Calculated properties

HISS predicts that InGaAsP [P-4m2] (+0.75% uniaxial strain along [001]) has a theoretical direct band gap of 1.638 eV, a strain-induced change in total energy of 0.357 meV per atom and an applied uniaxial stress (σ > 0 for tension) of 0.645 GPa.

HSE06 hybrid DFT predicts that Li2CdSiSe2STe [No. 8] (+1.6% biaxial strain in the (001) plane) has a theoretical direct band gap of 2.616 eV.

HISS predicts that InGa2BP4 [No. 160] (+0.5% biaxial strain in the (0001) plane) has a theoretical direct band gap of 1.245 eV, a strain-induced change in total energy of 0.612 meV per atom and a direction-averaged in-plane stress σ_ip (positive for tension) of 1.018 GPa.

Experimentally, unstrained HfO2 (monoclinic, P21/c) has a smallest direct gap of 5.61 eV (powder, 300 K, diffuse reflectance). DFT-LDA predicts that HfO2 [No. 12] (on the lattice of TiO2) has a theoretical direct band gap of 4.617 eV.

DD-r2SCANH predicts that InGaY2N4 [No. 160] has a theoretical direct band gap of 1.957 eV.

GGA-PBEsol predicts that MoSiGe [No. 153] (-0.75% biaxial strain in the (0001) plane) (remark: doubtful: the gap is so narrow that the bands may be crossed or inverted) has a theoretical direct band gap of 0.469 eV.

DFT-LDA gives Ba5Se4Te [No. 71] a theoretical direct band gap of 1.656 eV.

HSE06 hybrid DFT predicts that Zn2Ga3AlO8 [No. 166] has a theoretical direct band gap of 4.885 eV.

HSE06 hybrid DFT gives YAgSeS [P3m1] a theoretical direct band gap of 2.669 eV.

HSE06 hybrid DFT gives InGa4P5 [No. 119] a theoretical direct band gap of 2.154 eV and a m_h* (harmonic average over directions) of 0.242 m_e.

HSE06 hybrid DFT predicts that Zn2Ge2P3As [No. 5] has a theoretical direct band gap of 1.983 eV and a m_h* (harmonic average over directions) of 0.229 m_e.

MS2 gives MgZrIrIn [No. 216] a theoretical direct band gap of 1.353 eV.

HSEsol gives Al3As2Sb [No. 119] a theoretical direct band gap of 1.868 eV.

HSE06 hybrid DFT predicts that InAlPAs [No. 25] (-3.6% biaxial strain in the (010) plane) has a theoretical direct band gap of 1.567 eV.

When Mg0.25Zn0.75O (alloy, wurtzite, P63mc) is measured, the band gap is 3.8 eV (film, 300 K, optical absorption). LDA+U predicts that MgZn3O4 [No. 156] (+0.75% uniaxial strain along [0001]) has a theoretical direct band gap of 1.950 eV.

DD-PBE0 predicts that YSc2In2N5 [No. 8] (+4.5% biaxial strain in the (001) plane, other dimensions held) has a theoretical direct band gap of 1.967 eV.

DSH predicts that CaAgSeI [No. 166] (on the lattice of CaAgTeI) has a theoretical direct band gap of 3.394 eV.

r2SCAN meta-GGA predicts that LaSb2O4I [No. 123] has a theoretical direct band gap of 1.404 eV.

DFT-LDA predicts that SrTe2 [C2/c] has a theoretical direct band gap of 0.272 eV.

HSE06 hybrid DFT predicts that MgCdTe2 [No. 115] (+3% biaxial strain in the (001) plane) has a theoretical direct band gap of 2.113 eV.

r2SCAN meta-GGA predicts that Cu2SiO3 [No. 36] (remark: doubtful) has a theoretical direct band gap of 1.607 eV.

HSE06 hybrid DFT predicts that TlAlPAs [No. 9] has a theoretical direct band gap of 1.141 eV and a m_h* (harmonic average over directions) of 0.166 m_e.

HISS predicts that stannite-type Cu2ZnGeTe4 (-1.5% uniaxial strain along [110]) has a theoretical direct band gap of 0.893 eV, a strain-induced change in total energy of 1.419 meV per atom and an applied uniaxial stress (σ > 0 for tension) of -1.143 GPa.

r2SCAN+SOC gives NaPt2S3 [No. 166] (on the lattice of NaPt2Se3) a theoretical direct band gap of 1.150 eV.